Calculated properties

β-trisilicon tetranitride, Nb substitutional on Si (Nb_Si), 1 in 18
functional: HSE06
calculated largest E_g near the Fermi energy: 2.055 eV
calculated gap between the highest occupied and lowest unoccupied levels: 1.946 eV
total magnetic moment per cell: 1 Bohr magnetons
largest atomic spin magnetic moment: 0.703 Bohr magnetons
experimental value: undoped Si3N4 (amorphous): band gap = 5.0 eV (298 K)

HBiSe2O6, neutral vacant Se site (Va_Se) (site 1 of 2) in a sheet, 30-atom cell
functional: HISS
calculated largest E_g near the Fermi energy: 4.104 eV
calculated gap between the highest occupied and lowest unoccupied levels: 4.104 eV
total magnetic moment per cell: 2 Bohr magnetons
largest atomic spin magnetic moment: 0.650 Bohr magnetons

4H-carborundum, Fe substitutional on Si (Fe_Si) (site 2 of 2), 1 in 16
functional: PBEsol
remark: doubtful
calculated largest E_g near the Fermi energy: 0.561 eV
experimental value: undoped SiC (4H, P63mc): band gap = 3.26 eV (below 5 K)

monoclinic Ba2SrTi3O9 in Cm, Y substitutional on Ba (Y_Ba), 1 in 4
functional: HSE06
calculated largest E_g near the Fermi energy: 3.563 eV
calculated gap between the highest occupied and lowest unoccupied levels: 0.000 eV

tetragonal In8As7Sb in P-4m2, Ti substitutional on In (Ti_In) (next to 3 As and 1 Sb), 1 in 16
functional: r2SCANh
remark: doubtful
calculated largest E_g near the Fermi energy: 0.625 eV

monoclinic Mg3Cd3S5Se in Pm, Al substitutional on Mg (Al_Mg) (site 3 of 3), 1 in 6
functional: r2SCAN+rVV10
calculated largest E_g near the Fermi energy: 1.725 eV
calculated gap between the highest occupied and lowest unoccupied levels: 0.000 eV

orthorhombic GaB4P5 in Imm2, Ge substitutional on B (Ge_B) (site 1 of 2), 1 in 12
functional: HSE06
calculated largest E_g near the Fermi energy: 0.625 eV
calculated gap between the highest occupied and lowest unoccupied levels: 0.000 eV

triclinic MnI4 in P-1
functional: B1WC
remark: doubtful
calculated largest E_g near the Fermi energy: 0.324 eV
calculated gap between the highest occupied and lowest unoccupied levels: 0.324 eV

monoclinic SiO2 (silicon dioxide) in C2, vanadium substitutional on Si (site 4 of 4), 12.5% V
functional: HSE06
remark: doubtful
calculated largest E_g near the Fermi energy: 2.933 eV
experimental value: undoped SiO2 (P3221): optical gap = 9.65 eV (low-loss EELS onset)

K2FeCuC6N6 in P-1, neutral N vacancy (site 3 of 3), 32-atom cell
functional: DD-RSH-CAM
remark: doubtful
calculated largest E_g near the Fermi energy: 4.133 eV
calculated gap between the highest occupied and lowest unoccupied levels: 4.133 eV

BeZnTe2 in P-4m2, neutral Ar interstitial, 32-atom cell
functional: revPBE0
calculated largest E_g near the Fermi energy: 2.973 eV
calculated gap between the highest occupied and lowest unoccupied levels: 2.973 eV

triclinic W3MoS3Te5 in P1, neutral vacant Te site (Va_Te) (site 3 of 5), 24-atom cell
functional: HSE06
calculated largest E_g near the Fermi energy: 0.214 eV
calculated gap between the highest occupied and lowest unoccupied levels: 0.214 eV

hexagonal RbBrCl2 in P63/mmc, Se substitutional on Br (Se_Br), 1 in 8
functional: DD-RSH-CAM
remark: doubtful
calculated largest E_g near the Fermi energy: 4.012 eV

orthorhombic Cs2PtSSe in Imm2, Rb substitutional on Cs (Rb_Cs), 12.5% Rb
functional: HISS+SOC
calculated largest E_g near the Fermi energy: 2.685 eV
calculated gap between the highest occupied and lowest unoccupied levels: 2.685 eV

cubic CoPSe (cobalt phosphoselenide) in P213
functional: r²SCAN
calculated largest E_g near the Fermi energy: 1.106 eV
calculated gap between the highest occupied and lowest unoccupied levels: 1.106 eV

rhombohedral Mg2IrInO6 in R3, Ru substitutional on Ir (Ru_Ir), 1 in 4
functional: HSE06
remark: not the ground state
calculated largest E_g near the Fermi energy: 1.203 eV
calculated gap between the highest occupied and lowest unoccupied levels: 1.203 eV
total magnetic moment per cell: 9 Bohr magnetons
largest atomic spin magnetic moment: 2.188 Bohr magnetons

cotunnite-type calcium difluoride, Ba substitutional on Ca (Ba_Ca), 6.25% Ba
functional: GW (G0W0 from r2SCAN)
calculated largest E_g near the Fermi energy: 10.94 eV
calculated gap between the highest occupied and lowest unoccupied levels: 10.94 eV
experimental value: undoped CaF2 (Fm-3m): band gap = 12.1 eV

triclinic In3Ga2P4Sb in P1, neutral Ga on the Sb site (Ga_Sb), 40-atom cell
functional: HSE06
calculated largest E_g near the Fermi energy: 0.362 eV

monoclinic MnCl4 (manganese(IV) chloride) in P2/c, neutral Cl self-interstitial (Cl_i), 30-atom cell
functional: DD-r2SCANH
calculated largest E_g near the Fermi energy: 1.699 eV
calculated gap between the highest occupied and lowest unoccupied levels: 1.699 eV
total magnetic moment per cell: 19 Bohr magnetons
largest atomic spin magnetic moment: 3.774 Bohr magnetons

hexagonal gallium(II) telluride in P63/mmc
functional: HSE06
calculated largest E_g near the Fermi energy: 0.898 eV
calculated gap between the highest occupied and lowest unoccupied levels: 0.898 eV
experimental value: GaTe (P63/mmc): smallest direct gap = 1.45 eV (film, optical transmission)

Ga2SeS, neutral S-on-Ga antisite (next to 1 Ga, 2 S and 1 Se) in a sheet, 32-atom cell
functional: HSE06
calculated largest E_g near the Fermi energy: 1.454 eV
calculated gap between the highest occupied and lowest unoccupied levels: 1.318 eV
total magnetic moment per cell: 1 Bohr magnetons
largest atomic spin magnetic moment: 0.426 Bohr magnetons

zinc-blende GaSb in F-43m
functional: DD-r2SCANH
calculated largest E_g near the Fermi energy: 0.731 eV
calculated gap between the highest occupied and lowest unoccupied levels: 0.731 eV
experimental value: band gap = 0.72 eV (cubic, 300 K)

Ca3Ga2O6 in I4/mmm, N substituting for O (2-fold site), 4.17% N
functional: PBEsol
remark: doubtful
calculated largest E_g near the Fermi energy: 1.339 eV

Mg4SSe3 in Pmn21
functional: HSE06
calculated largest E_g near the Fermi energy: 3.802 eV
calculated gap between the highest occupied and lowest unoccupied levels: 3.802 eV

tetragonal Pb2SSe in P4/nmm
functional: RS-DDH
calculated largest E_g near the Fermi energy: 0.652 eV
calculated gap between the highest occupied and lowest unoccupied levels: 0.652 eV
experimental value: PbS0.5Se0.5 (alloy, Fm-3m): band gap = 0.33 eV (300 K)

CuFeCl3Br in P1
functional: HSE06
calculated largest E_g near the Fermi energy: 2.203 eV
calculated gap between the highest occupied and lowest unoccupied levels: 2.203 eV
largest atomic spin magnetic moment: 3.960 Bohr magnetons

VAl2Cl8 in C2/c, neutral Cl-on-V antisite, 44-atom cell
functional: M06-SX
calculated largest E_g near the Fermi energy: 1.239 eV
calculated gap between the highest occupied and lowest unoccupied levels: 0.482 eV
total magnetic moment per cell: 8 Bohr magnetons
largest atomic spin magnetic moment: 2.707 Bohr magnetons

trigonal LaNiO6At in P312
functional: HSE06
remark: doubtful
calculated largest E_g near the Fermi energy: 1.304 eV

monoclinic Li5NbO5 in C2/c
functional: r2SCAN+D3(BJ)-ATM
calculated largest E_g near the Fermi energy: 4.468 eV
calculated gap between the highest occupied and lowest unoccupied levels: 4.468 eV

trigonal In7GaTe3Se5 in P3m1, neutral vacant Se site (Va_Se) (site 1 of 5), 48-atom cell
functional: HISS
calculated largest E_g near the Fermi energy: 0.831 eV
calculated gap between the highest occupied and lowest unoccupied levels: 0.831 eV

orthorhombic Zn6S5Se in C222
functional: LDA
calculated largest E_g near the Fermi energy: 1.629 eV
calculated gap between the highest occupied and lowest unoccupied levels: 1.629 eV

tetragonal Cd2Hg5Te7 in I-4m2, neutral vacant Hg site (Va_Hg) (site 3 of 3), 28-atom cell
functional: r2SCAN+D4
calculated largest E_g near the Fermi energy: 0.210 eV
calculated gap between the highest occupied and lowest unoccupied levels: 0.000 eV